First-principles data

* Cu$_2$SiSe$_3$ [Cmc2$_1$], substitutional Bi on the Si site (Bi$_{Si}$), 1-in-6 replacement: SevenNet-0 (machine-learned potential) substitution energy E$_{sub}$ 0.80 eV
* Ti$_4$TaAl$_5$ [P2/m]: DFT-HSE06 density of states within about 0.2 eV of the Fermi energy 0.506 states/eV per atom
* In$_4$Ga$_3$P$_2$As$_5$ [R3m], neutral As on the P site (As$_{P}$) (site 1 of 2), pure-element reservoirs, 42-atom supercell: PET-OMat-S (machine-learned potential) energy of formation -0.10 eV
* BaMgZn$_2$Ga$_2$ [P$\bar{3}$m1]: DFT-r2SCAN E$_f$ -0.34 eV per atom
* NaPSe$_3$ (010) [C2/m], 7.7 Å slab: DFT-HSE06 theoretical VBM–CBM gap 2.07 eV
* In3Al4As4Sb3 [Cm]: DFT-r2SCAN lattice constant a 7.429 Å, b 4.289 Å, c 24.70 Å
* ordered RbAl$_{0.5}$Ga$_{0.5}$Se$_{1.5}$S$_{0.5}$ [P1]: DFT-PBEsol electron effective mass 0.28 m_0
* ordered In$_{0.5}$Ga$_{0.5}$Se [Pmm2], substitutional Ge on the Ga site (Ge$_{Ga}$) (site 2 of 2), 1-in-8 replacement: MACE-MPA-0+D3(BJ) (machine-learned potential) substitution energy E$_{sub}$ 0.99 eV
* Hf$_2$Ti$_2$BiSb (100) [I4mm], 4.0 Å slab: DFT-r2SCAN mean NN distance 2.804 Å, height difference between the highest and lowest nuclei in the film 4.166 Å, minimum interatomic distance 2.718 Å
* cerium bromide [P6$_3$/m]: PBEsol+SOC maximum site-projected spin moment 0.925 Bohr magnetons, maximum on-site orbital magnetic moment (absolute value) 0.872 Bohr magnetons
* L21 Pd2SnTm, substitutional Sb on the Sn site, 1 in 8: DFT-PBEsol lattice constant a 6.669 Å, mean dopant–neighbour distance over the 8 closest atoms 2.921 Å, change in average atomic volume 0.051 %
* ScZrS$_3$ [P$\bar{6}$c2]: HISS theoretical VBM–CBM gap 0.00 eV
* Sc$_3$RuCo$_2$Sn$_3$ (10$\bar{1}$0) [P$\bar{6}$2m], 19.2 Å slab: DFT-HSE06 (remark: doubtful: it includes the strain energy of another functional's geometry) surface energy 1.28 J/m^2
* ordered Mg$_{0.2}$Cd$_{0.4}$Hg$_{0.4}$O [C2/m]: DFT-r2SCAN volume per atom 13.1 Å^3/atom
* La$_2$PdAu$_3$Ge$_4$ [P4mm]: WC density of states within about 0.4 eV of the Fermi energy 0.392 states/eV per atom
* TiPd (110) [P4/mmm], 3.9 Å slab: DFT-r2SCAN vacuum work function 3.93 eV
* RhCo$_2$Ag [P3m1]: DFT-r2SCAN density of states within about 0.4 eV of the Fermi energy 0.778 states/eV per atom, spin polarisation near the Fermi level -48.02 %, maximum site-projected spin moment 2.086 Bohr magnetons
* Nb$_5$Mo$_4$Co (110) [P4/mmm], 4.5 Å slab: DFT-HSE06 (remark: doubtful: it includes the strain energy of another functional's geometry) surface energy 2.70 J/m^2
* ScHfIr$_2$ (100) [I4/mmm], 4.4 Å slab: DFT-r2SCAN surface energy 1.85 J/m^2
* Mg$_2$Hg$_4$SeS$_5$ [P1]: DFT-PBEsol bulk modulus B 57 GPa
* Mg$_4$La$_5$Ag [P4/mmm]: HSE03 density of states within about 0.4 eV of the Fermi energy 0.910 states/eV per atom
* titanium monosilicide (100) [Cmmm], 12.6 Å slab: DFT-HSE06 theoretical VBM–CBM gap 0.00 eV; vs measured: bulk TiSi (Pnma): band gap 0 eV (metallic, no gap)
* L10 iron platinum [P4/mmm], substitutional Sn on the Fe site (Sn$_{Fe}$), 1-in-16 replacement: DFT-r2SCAN density of states within about 0.4 eV of the Fermi energy 0.577 states/eV per atom, spin polarisation near the Fermi level -54.32 %, total magnetization of the cell 53.45 Bohr magnetons, maximum site-projected spin moment 3.317 Bohr magnetons
* NbPdSi (010) [Pnma], 5.6 Å slab: rMS-RPBEl vacuum work function 4.27 eV
* Bi2Te2Se [Cm]: r2SCAN+D3(BJ) bulk modulus B 28 GPa; vs measured: Bi2Te2Se (alloy, R-3m): bulk modulus 38.3 GPa (synchrotron powder diffraction)
* Cu2HgGeSe2Te2 [Fmm2], (110) surface, 14.9 Å film: HSE12 (remark: doubtful) theoretical VBM–CBM gap 0.52 eV
* Ca$_2$Pd$_3$ (100) [P4/mbm], 14.0 Å slab: r2SCAN+rVV10+SOC (remark: doubtful: it includes the strain energy of another functional's geometry) surface energy 1.12 J/m^2
* WSnS$_4$ [Pmmn], nanosheet, layer number N = 1: optB86b-vdW vacuum work function 6.04 eV
* Rh$_5$Pt$_3$ (110) [P4/mmm], 9.6 Å slab: DFT-PBEsol vacuum work function 5.44 eV
* tetragonal LiLa2AuO2Te2 [P-4m2], neutral Au antisite on the Te site, 32-atom cell: DFT-r2SCAN (remark: doubtful) total magnetization of the cell 0.334 Bohr magnetons, maximum site-projected spin moment 0.026 Bohr magnetons
* Ba2TiMoO6 [I4/mmm], S substituting for O, 1 in 18: DFT-HSE06 (remark: doubtful: the cells may differ in a second way, such as a distortion that only some of them made, so their differences needn't come from the stated change) substitution energy E$_{sub}$ 3.70 eV
* ordered InAs$_{0.4}$P$_{0.4}$Sb$_{0.2}$ [P1]: DFT-HSE06 (remark: doubtful: it includes the strain energy of another functional's geometry) E$_{mix}$ (ref. In$_5$As$_4$Sb and In$_5$P$_4$Sb, both I$\bar{4}$) 1.512 meV atom⁻¹